Simulation summary

GGA-PBEsol predicts that TiGe (space group Fm-3m) has a DOS near EF (about ±0.2 eV) of 0.304 states/eV per atom and a mean magnitude of the group velocity on the Fermi surface of 3.657 10⁵ m/s.
Experimentally, KLuS2 (R-3m) has a volume of 24.61 Å³/atom (301 K, diffraction). r2SCAN+rVV10 gives KLuS2 (potassium lutetium sulfide) (space group R-3m) an average volume per atom of 24.4 A^3/atom.
GGA-PBEsol gives TaSiC2 (space group P3m1) a DOS near EF (about ±0.4 eV) of 0.302 states/eV per atom.
r²SCAN gives MgH2TeO5 (space group C2/c) an average volume per atom of 11.9 A^3/atom.
rigid-ion Morse (force field) gives orthorhombic gadolinium scandium oxide (uniaxial strain ε = -0.8% along [010]) an elastic strain energy of 0.524 meV/atom and an axial stress under uniaxial loading (tensile positive) of -1.680 GPa.
Experiment gives Ru (P63/mmc) a volume of 13.55 Å³/atom (diffraction). AM05 predicts that Ru (elemental ruthenium) (space group Im-3m) has an average volume per atom of 13.7 A^3/atom.
PBE+U predicts that MnCoV4O8 (space group I-4) has an average volume per atom of 11.4 A^3/atom.
r²SCAN predicts that MgCdZn2Si2O8 (space group C2) (-1.5% (010) biaxial strain) has a longest center-to-vertex distance in the Cd coordination polyhedron of 2.145 angstrom.